Calculated properties

| compound | space group | system | experiment | method | remark | result |
|---|---|---|---|---|---|---|
| PrCuAl3 | #107 | - | - | PBEsol | - | magnetic moment per atom 0.42 μB/atom |
| B1 LaP | - | (001) surface plane, film thickness 18.1 Å | - | PBEsol | doubtful | DOS within ~0.2 eV of EF 0.069 states/eV per atom |
| Ti | P6/mmm | (10-10) surface, 6.6 Å film | Ti (phase not stated): mean surface energy = 1.7 J/m² (high temperature, printed temperature unit doubtful) | MACE-MPA-0 (machine-learned potential) | - | E_surf 2.33 J/m² |
| FeCo2 | #187 | (11-20) surface plane, film thickness 3.7 Å | - | PBEsol | - | WF 4.32 eV |
| Pd | #225 | (111) surface plane, film thickness 6.7 Å | work function = 5.55 eV ((111) face) | PBEsol | - | WF 5.37 eV |
| Heusler MnAu2Al | - | (110) surface plane, film thickness 6.7 Å | - | PBEsol | - | WF 4.66 eV |
| TiO2-B | - | (001) surface plane, film thickness 18.8 Å | bulk TiO2 (anatase, I41/amd): smallest direct gap = 3.5 eV | PBEsol | - | theoretical minimum direct band gap 2.790 eV |
| ZrNbCN | #123 | at a (001) biaxial strain of +3.6%, indices referred to the ordered structure's axes | - | PBEsol | - | unit-cell edge length a 3.290 Å; lattice parameter c 4.476 Å |
| Al2CTe | #160 | - | - | PBEsol | - | theoretical HOMO-LUMO energy gap ΔEHL 0.000 eV; theoretical largest energy gap near the Fermi level 0.445 eV |
| body-centered cubic Nb | - | (110) surface plane, film thickness 11.7 Å | - | PBE | - | DOS within ~0.2 eV of EF 1.436 states/eV per atom |
| ordered AlP0.4As0.6 | #160 | - | - | r2SCAN | - | hole conductivity effective mass (directional harmonic mean) 0.342 mₑ |
| ScYN2 | #123 | (110) surface plane, film thickness 14.1 Å | - | vdW-DF-C09 | doubtful: it includes the strain energy of another functional's geometry | E_surf 1.31 J/m² |
| GeBi2Se4 | #160 | - | - | r2SCAN | - | electron effective mass m* 0.52 mₑ |
| ordered PbZr0.5Ti0.5O3 | #99 | neutral vacancy on the O sublattice (next to 1 Ti), simulation box of 30 atoms | - | PBEsol | - | net spin magnetic moment per cell 0.092 μ_B; largest single-site spin moment (m_max) 0.021 μ_B |
| GeSi3C3Sn | P3m1 | (11-20) surface, 8.5 Å film | - | PBEsol+D3 | - | DOS within ~0.2 eV of EF 0.301 states/eV per atom |
| Na2Zn2CSe | #99 | - | - | HSE06@PBE | - | theoretical VBM–CBM gap 1.18 eV |
| Si3GeSn2 | #156 | neutral native Si interstitial, 24-atom supercell, elemental reference states | - | PET-OMAD-S (machine-learned potential) | - | formation energy E_f 2.31 eV |
| Mg2PCl | #187 | - | - | LDA | doubtful: it includes the strain energy of another functional's geometry | formation energy from the elements -1.03 eV/atom |
| Hf2VTiSi4 | #6 | Mo substitutional on vanadium, on 1 of 4 sublattice sites | - | PBEsol | - | substitution energy 0.21 eV |
| NiNbO4 | #13 | - | - | PBEsol | - | volume 10.1 Å^3/atom |
| Sb2SSeTe | #11 | free-standing 2D crystal, 1 layer thick | - | PBE+D3(BJ) | - | hole conductivity effective mass (directional harmonic mean) 0.313 mₑ |
| BaHCl | - | slab model of the (100) surface, t ≈ 9 Å, outermost Ba atoms replaced with Ca | - | PBE+D3 | - | theoretical VBM–CBM gap 3.88 eV |
| NbSiC2 | #186 | Ta substitutional on Nb, on 1 of 8 sublattice sites | - | PBE | - | DOS within ~0.4 eV of EF 0.392 states/eV per atom |
| Ba2Bi2O2Se3 | #12 | S substitutional on Se (6-fold site), on 1 of 9 sublattice sites | - | MACE-MPA-0 (machine-learned potential) | - | substitution energy 0.11 eV |
| HfSiO4 | #65 | (010) surface plane, film thickness 9.8 Å | - | PBEsol | - | electron affinity (EA) 5.86 eV |
| TiPtSe4 | #164 | neutral vacancy on the Ti sublattice, 36-atom supercell, elemental reference states | - | PBE+D3(BJ) | - | formation energy E_f 5.36 eV |
| Mn3Si | Fm-3m | (110) surface, 7.9 Å film | - | PBEsol | - | WF 4.85 eV |
| TiTaSi4 | P2/c | - | - | PET-MAD-S 1.6 (machine-learned potential) | - | volume 14.1 Å^3/atom |
| zinc-blende BAs | - | (110) surface plane, film thickness 15.3 Å | - | PBE | - | E_surf 1.47 J/m² |
| Ba3AlAs3 | Cmce | K substituting for Ba (7-fold site), 1 in 12 | - | PET-OMAD-S+D3(BJ) (machine-learned potential) | - | substitution energy 1.65 eV |
| CsHClF | #46 | (010) surface plane, film thickness 6.9 Å | - | LAK | - | VBM depth below vacuum 7.19 eV |
| ordered Cd0.5Hg0.5S | #156 | (11-20) surface plane, film thickness 6.2 Å | - | PBEsol | - | electron affinity (EA) 4.27 eV |